Calculated properties

HSE06 hybrid DFT run on K2MgGeS4 in I-42m, tetragonal finished: calculated band gap = 4.18 eV
HSE06 hybrid DFT run on 2H delafossite YCuO2 finished: calculated band gap = 4.00 eV [experiment: YCuO2 (phase not stated): optical gap 3.5 eV]
RS-DDH run on Mg2PdO4 in Cmmm finished: calculated band gap = 3.93 eV
vdW-DF2 run on Sr2HfSnO6 in C2/m, at 10 GPa finished: calculated band gap = 4.07 eV
DD-RSH-CAM run on Ba3ZrTi2O9 in Amm2, orthorhombic, at 3 GPa finished: calculated band gap = 4.52 eV
r2SCAN meta-GGA run on Be3Hg2S3Te2 in I-4m2 finished: calculated band gap = 0.38 eV
HSE06 hybrid DFT run on Sc4CSeS2 in P-1, -2.4% biaxial strain in the (001) plane finished: calculated band gap = 0.00 eV
evGW0@r2SCAN run on Sc2GaAlN4 in I-4, tetragonal, +3% [110] uniaxial strain, lateral dimensions fixed finished: calculated band gap = 4.13 eV
TASK run on Ga2SSe2 in Immm, orthorhombic finished: calculated band gap = 0.00 eV
HSE06 hybrid DFT run on Sc4ZrN5 in I4/m, tetragonal, (100) biaxial strain, ε = -1% finished: calculated band gap = 0.00 eV
DD-PBE0 run on HfAl2F8 in C2/m, monoclinic, (010) biaxial strain, ε = -1% finished: calculated band gap = 5.77 eV
r2SCAN+rVV10 run on La4CoBiSb in Amm2, orthorhombic, +1.5% uniaxial deformation along [100] finished: calculated band gap = 0.00 eV
optB86b-vdW run on SrZrO3 in Pnma, +2.4% uniaxial strain along [100], other dimensions held finished: calculated band gap = 3.71 eV
SG4 run on CrWB8 in Pmn2_1, orthorhombic, at 8 GPa finished: calculated band gap = 0.00 eV
HSE06 hybrid DFT run on Pb3Nb2ZrO9 in P-3m1, trigonal finished: calculated band gap = 0.00 eV
HSEsol run on In4SiC4 in P6_3mc, hexagonal finished: calculated band gap = 0.47 eV
DFT (PBEsol) run on CsAu in Pm-3m, cubic, at 8 GPa finished: calculated band gap = 0.35 eV [experiment: CsAu (CsCl type, Pm-3m) at ambient pressure: optical gap 2.6 eV (298 K)]
TASK run on Na2MnSiSe4 in P-4, tetragonal, (100) biaxial strain, ε = +1% finished: calculated band gap = 2.83 eV
GLLB-SC run on alpha-B in R-3m, rhombohedral, (11-20) biaxial strain, ε = +2.4% finished: calculated band gap = 1.72 eV [experiment: B (β-rhombohedral, R-3m): band gap 1.56 eV (from band scheme based on experiment)]
WC run on rock-salt HfN in Fm-3m, -1.2% uniaxial strain along [111] finished: calculated band gap = 0.00 eV [experiment: unstrained HfN (Fm-3m): band gap 0 eV (a metal, no gap)]
r2SCAN+SOC run on Lu2Pt2In in P4/mbm, tetragonal, lattice parameters set to Y2Pt2In values finished: calculated band gap = 0.00 eV
HSE06 hybrid DFT run on Pb4PtS2Se3 in R3m finished: calculated band gap = 0.00 eV
evGW0@r2SCAN run on RbSr2BiO5 in Immm, orthorhombic finished: calculated band gap = 3.49 eV
HSE06 hybrid DFT run on SC16 GaAs, -1.5% uniaxial deformation along [111] finished: calculated band gap = 0.00 eV [experiment: unstrained GaAs (sphalerite, F-43m): band gap 1.43 eV (at Γ)]